{"formula": "γ′-AlNi3", "sg": "No. 221", "xc": "r2SCAN+rVV10", "density of states within about 0.2 eV of the Fermi level [states/eV per atom]": 0.580, "mean Fermi velocity [10⁵ m/s]": 3.109, "spin polarisation near the Fermi level [%]": -63.73, "largest spin moment on one atom [μB]": 0.329, "measured": "ordered moment = 0.075 μB (cubic Cu3Au type (L1_2), for Ni, magnetisation)"}
{"formula": "Ag2AlCaS4", "sg": "No. 121", "xc": "PBEsol+D3(BJ)+SOC", "remark": "doubtful: the average over energy may be far from the value at the Fermi level itself, and can even change the other way", "density of states within about 0.2 eV of the Fermi level [states/eV per atom]": 0.331}
{"formula": "Lu3MgO", "sg": "No. 221", "case": "under biaxial strain of +3% in the (111) plane", "xc": "GGA-PBEsol", "density of states within about 0.2 eV of the Fermi level [states/eV per atom]": 0.564, "energy relative to the unstrained cell [meV/atom]": 18.83, "mean in-plane stress, positive in tension [GPa]": 4.815}
{"formula": "HfSe2Te2Zr", "sg": "No. 8", "case": "under biaxial strain of -1.5% in the (100) plane", "xc": "optPBE-vdW", "density of states within about 0.2 eV of the Fermi level [states/eV per atom]": 0.230, "energy relative to the unstrained cell [meV/atom]": 4.147, "mean in-plane stress, positive in tension [GPa]": -1.525}
{"formula": "Ge3Te4", "sg": "No. 166", "case": "lattice fixed to that of Sn3Te4", "xc": "HSE03", "density of states within about 0.2 eV of the Fermi level [states/eV per atom]": 0.452}
{"formula": "Si2TiV", "sg": "No. 26", "xc": "HSE", "density of states within about 0.2 eV of the Fermi level [states/eV per atom]": 0.418}
{"formula": "PdTa8", "sg": "No. 139", "xc": "optB88-vdW", "density of states within about 0.2 eV of the Fermi level [states/eV per atom]": 0.752}
{"formula": "Lu2Mn3NiSn4", "sg": "No. 21", "xc": "HSE", "density of states within about 0.2 eV of the Fermi level [states/eV per atom]": 0.341, "spin polarisation near the Fermi level [%]": -43.45, "largest spin moment on one atom [μB]": 4.298}
{"formula": "LaZn5P", "sg": "P4/mmm", "case": "on the lattice of LaPd5P", "xc": "optB88-vdW", "density of states within about 0.2 eV of the Fermi level [states/eV per atom]": 0.523}
{"formula": "BaPt2Al2", "sg": "I4/mmm", "case": "on the lattice of BaPt2Zn2", "xc": "HSE", "density of states within about 0.2 eV of the Fermi level [states/eV per atom]": 0.458}
{"formula": "CScTeY", "sg": "No. 187", "case": "lattice fixed to that of YScCSe", "xc": "HISS", "density of states within about 0.2 eV of the Fermi level [states/eV per atom]": 0.079}
{"formula": "WOF3", "sg": "Cmcm", "case": "+0.8% biaxial strain in the (100) plane", "xc": "rVV10", "density of states within about 0.2 eV of the Fermi level [states/eV per atom]": 0.878, "energy relative to the unstrained cell [meV/atom]": 2.084, "mean in-plane stress, positive in tension [GPa]": 3.156}
{"formula": "AlAsGaN", "sg": "No. 160", "xc": "DFT-LDA", "density of states within about 0.2 eV of the Fermi level [states/eV per atom]": 0.081}
{"formula": "Nb4Ni", "sg": "No. 69", "xc": "AM05", "density of states within about 0.2 eV of the Fermi level [states/eV per atom]": 1.015}
{"formula": "hcp Zn", "sg": "No. 194", "case": "input structure: Cmcm, No. 63", "xc": "optB88-vdW", "density of states within about 0.2 eV of the Fermi level [states/eV per atom]": 0.188, "mean Fermi velocity [10⁵ m/s]": 14.31, "Drude plasma energy (mean over directions) [eV]": 9.208, "Drude plasma energy (in the basal plane) [eV]": 8.665, "Drude plasma energy (along c) [eV]": 10.21, "resistivity times mean free path, ρλ (mean over directions) [10⁻¹⁶ Ω m²]": 9.125, "measured": "plasma energy = 10 eV"}
{"formula": "C2GaSnV4", "sg": "No. 187", "xc": "OFR2", "density of states within about 0.2 eV of the Fermi level [states/eV per atom]": 0.624}
{"formula": "Ge2SiW3Zr3", "sg": "No. 189", "xc": "DFT-LDA", "density of states within about 0.2 eV of the Fermi level [states/eV per atom]": 1.002}
{"formula": "CaRh4Sn4Sr", "sg": "No. 65", "case": "[001] axis strained uniaxially by +1.5%", "xc": "r²SCAN", "density of states within about 0.2 eV of the Fermi level [states/eV per atom]": 0.398, "energy relative to the unstrained cell [meV/atom]": 2.010, "uniaxial stress, positive in tension [GPa]": 1.744}
{"formula": "Au2Cu2SbSn", "sg": "No. 107", "xc": "HSE", "density of states within about 0.2 eV of the Fermi level [states/eV per atom]": 0.247}
{"formula": "Al3La2Pt", "sg": "No. 166", "xc": "GGA-PBEsol", "density of states within about 0.2 eV of the Fermi level [states/eV per atom]": 0.556, "shear modulus (Hill average) [GPa]": 43.42, "Young's modulus (Hill average) [GPa]": 112.3, "elastic constant C11 [GPa]": 146.7, "elastic constant C12 [GPa]": 54.52, "elastic constant C13 [GPa]": 67.50}
{"formula": "Ni3Sn", "sg": "I4/mmm", "xc": "GGA-PBEsol", "density of states within about 0.2 eV of the Fermi level [states/eV per atom]": 0.641, "mean Fermi velocity [10⁵ m/s]": 3.951, "Drude plasma energy (mean over directions) [eV]": 5.083, "Drude plasma energy (in the basal plane) [eV]": 4.333, "Drude plasma energy (along c) [eV]": 6.321, "resistivity times mean free path, ρλ (mean over directions) [10⁻¹⁶ Ω m²]": 9.285}
{"formula": "AgGaNi2", "sg": "No. 123", "xc": "DFT-LDA", "density of states within about 0.2 eV of the Fermi level [states/eV per atom]": 0.300}
{"formula": "AuZnZr2", "sg": "No. 123", "xc": "r²SCAN", "density of states within about 0.2 eV of the Fermi level [states/eV per atom]": 0.937, "mean Fermi velocity [10⁵ m/s]": 3.667, "Drude plasma energy (mean over directions) [eV]": 5.105, "Drude plasma energy (in the basal plane) [eV]": 5.339, "Drude plasma energy (along c) [eV]": 4.601, "resistivity times mean free path, ρλ (mean over directions) [10⁻¹⁶ Ω m²]": 9.672}
{"formula": "C2Mo4SiZn", "sg": "No. 187", "case": "lattice fixed to that of Mo4ZnGaC2", "xc": "HSE", "remark": "doubtful: the average over energy may be far from the value at the Fermi level itself, and can even change the other way", "density of states within about 0.2 eV of the Fermi level [states/eV per atom]": 0.362}
{"formula": "NbPt2", "sg": "No. 71", "case": "+1.6% (001) biaxial strain, out-of-plane dimension fixed", "xc": "r2SCAN+SOC", "density of states within about 0.2 eV of the Fermi level [states/eV per atom]": 0.579, "mean Fermi velocity [10⁵ m/s]": 5.722, "energy relative to the unstrained cell [meV/atom]": 15.01, "mean in-plane stress, positive in tension [GPa]": 9.063}
{"formula": "Ag2GaY3", "sg": "No. 123", "xc": "GGA-PBEsol", "density of states within about 0.2 eV of the Fermi level [states/eV per atom]": 0.664, "shear modulus (Hill average) [GPa]": 32.30, "Young's modulus (Hill average) [GPa]": 84.67, "elastic constant C11 [GPa]": 103.2, "elastic constant C12 [GPa]": 57.25, "elastic constant C13 [GPa]": 61.00}
{"formula": "LiSi", "sg": "No. 156", "xc": "r2SCAN+D3(BJ)", "density of states within about 0.2 eV of the Fermi level [states/eV per atom]": 0.067}
{"formula": "Ga2Ir", "sg": "No. 225", "xc": "r²SCAN", "density of states within about 0.2 eV of the Fermi level [states/eV per atom]": 0.410, "mean Fermi velocity [10⁵ m/s]": 9.097, "Drude plasma energy (mean over directions) [eV]": 7.649, "resistivity times mean free path, ρλ (mean over directions) [10⁻¹⁶ Ω m²]": 8.656}
{"formula": "Fe4RuTa", "sg": "No. 216", "xc": "TM", "density of states within about 0.2 eV of the Fermi level [states/eV per atom]": 1.076, "spin polarisation near the Fermi level [%]": -23.19, "largest spin moment on one atom [μB]": 1.748}
{"formula": "CHfNbSn", "sg": "No. 186", "xc": "HISS", "density of states within about 0.2 eV of the Fermi level [states/eV per atom]": 0.434}
{"formula": "Hf2CAs", "sg": "P63/mmc", "xc": "DFT-LDA", "density of states within about 0.2 eV of the Fermi level [states/eV per atom]": 0.591}
{"formula": "Hf2S4SeSnTe", "sg": "No. 8", "case": "shear strain of +1.12% between the [100] and [010] directions", "xc": "r2SCAN+D3(BJ)", "density of states within about 0.2 eV of the Fermi level [states/eV per atom]": 0.224, "energy relative to the unstrained cell [meV/atom]": 1.372, "shear stress [GPa]": 0.122}